First-principles data

Q: What does r2SCAN give for CrAs2O7 (C2) (remark: the magnetic order is undecided)?
A: The maximum local magnetic moment is 1.68 Bohr magnetons, the saturation magnetization is 0.20 T and the min(E_non-FM) − E_FM is 1 meV per magnetic atom.

Task: estimate the r2SCAN result for CsMoF4 (P-62m).
Answer: maximum local magnetic moment 1.60 Bohr magnetons, saturation magnetization 0.00 T and min(E_non-FM) − E_FM -54 meV per magnetic atom

Q: What does r2SCAN give for C15b Ni5Hf?
A: The maximum local magnetic moment is 0.65 Bohr magnetons, the saturation magnetization is 0.24 T, the absolute DOS spin polarization at E_F is 61 % and the min(E_non-FM) − E_FM is 44 meV per magnetic atom.

Task: estimate the PBEsol result for Ni2Sr2GeN (Immm) (remark: the magnetic order is undecided).
Answer: maximum local magnetic moment 0.11 Bohr magnetons, saturation magnetization 0.04 T, absolute DOS spin polarization at E_F 2 % and min(E_non-FM) − E_FM 2 meV per magnetic atom

Task: estimate the r2SCAN result for CrBa2S4 (P21/m).
Answer: maximum local magnetic moment 1.78 Bohr magnetons, saturation magnetization 0.12 T and min(E_non-FM) − E_FM 2 meV per magnetic atom

Task: estimate the r2SCAN result for Mn2VAl (Fm-3m).
Answer: maximum local magnetic moment 3.29 Bohr magnetons, saturation magnetization 0.88 T and absolute DOS spin polarization at E_F 12 %
In the lab, Mn2VAl (Fm-3m) shows an ordered moment of 1.5 μB (L21, for Mn, 298 K, neutron powder diffraction) and a saturation moment per atom of 0.5 μB (L2_1 Heusler).

Q: What does r2SCAN+U+rVV10 give for W2ZrMn2I14 (C2)?
A: The maximum local magnetic moment is 4.53 Bohr magnetons, the saturation magnetization is 0.00 T and the min(E_non-FM) − E_FM is -95.7 meV per magnetic atom.

Q: What does r2SCAN give for MnTaN2 (R-3m)?
A: The maximum local magnetic moment is 4.00 Bohr magnetons, the saturation magnetization is 1.11 T, the absolute DOS spin polarization at E_F is 46 % and the min(E_non-FM) − E_FM is 31 meV per magnetic atom.

Q: What does r2SCAN give for Ti2NbBi (Ama2)?
A: The maximum local magnetic moment is 0.74 Bohr magnetons, the saturation magnetization is 0.26 T, the absolute DOS spin polarization at E_F is 28 % and the min(E_non-FM) − E_FM is 18 meV per magnetic atom.

Q: What does r2SCAN give for Rh2CuSi (Pnma) (remark: the magnetic order is undecided)?
A: The maximum local magnetic moment is 0.15 Bohr magnetons, the saturation magnetization is 0.07 T, the absolute DOS spin polarization at E_F is 4 % and the min(E_non-FM) − E_FM is 1 meV per magnetic atom.

Task: estimate the PBE result for LiMn6Ga2Ge4 (P6/mmm).
Answer: maximum local magnetic moment 2.20 Bohr magnetons, saturation magnetization 0.81 T, absolute DOS spin polarization at E_F 2 % and min(E_non-FM) − E_FM 7 meV per magnetic atom

Q: What does r2SCAN+U give for CoSnF8 (C2) (remark: the magnetic order is undecided)?
A: The maximum local magnetic moment is 0.72 Bohr magnetons, the saturation magnetization is 0.09 T and the min(E_non-FM) − E_FM is 0.0 meV per magnetic atom.

Q: What does r2SCAN+U+rVV10 give for TiTlCl3 (C2/c)?
A: The maximum local magnetic moment is 1.48 Bohr magnetons, the saturation magnetization is 0.00 T and the min(E_non-FM) − E_FM is -153 meV per magnetic atom.

Task: estimate the r2SCAN+rVV10 result for V5F12 (P2) (remark: the magnetic order is undecided).
Answer: maximum local magnetic moment 2.19 Bohr magnetons, saturation magnetization 0.17 T, absolute DOS spin polarization at E_F 33 % and min(E_non-FM) − E_FM -28.3 meV per magnetic atom

Q: What does r2SCAN give for Mn4CsAs3 (P4/mmm)?
A: The maximum local magnetic moment is 3.99 Bohr magnetons, the saturation magnetization is 0.00 T and the min(E_non-FM) − E_FM is -387 meV per magnetic atom.

Q: What does r2SCAN+rVV10 give for yavapaiite-type BaMoP2O8?
A: The maximum local magnetic moment is 1.06 Bohr magnetons, the saturation magnetization is 0.00 T and the min(E_non-FM) − E_FM is -7 meV per magnetic atom.
When it is measured, the ordered moment is 1.42 μB (for Mo, with a calculated covalent form factor, at 1.5 K, by neutron diffraction, on a powder).